Crystal, Space group, System, Functional, Result, observed
P3O6F3, "R3m, No. 160", -, r2SCAN+rVV10, volume 13.9 Å³/atom, -
α-Ga2O3, "R-3c, No. 167", no spin, r2SCAN+rVV10, formation energy -2.14 eV/atom, "Ga2O3 (monoclinic, C2/m): formation enthalpy = -1089.1 kJ/mol (298 K)"
Sc2Ge, "I4/mmm, No. 139", -, r2SCAN meta-GGA, largest atomic moment 0.47 μB; magnetisation 0.08 T; size of the spin polarisation at Fermi level 17 %; lead of parallel spins over the best other order 8 meV per magnetic atom, -
Mo4CH2, "Pbam, No. 55", -, DFT (PBEsol), volume 10.1 Å³/atom, -
MnTlAs, P4/nmm, -, r2SCAN meta-GGA, volume 24.5 Å³/atom, -
CsAsO3, "Pbcm, No. 57", -, HSE06 hybrid DFT, calculated band gap 5.12 eV, -
La3Pt2CuAu3, "P-62m, No. 189", -, r2SCAN meta-GGA, volume 22.1 Å³/atom, -
cubic Laves phase LaAl2, -, -, r2SCAN meta-GGA, calculated band gap 0.00 eV, "band gap = 0 eV (a metal, no gap)"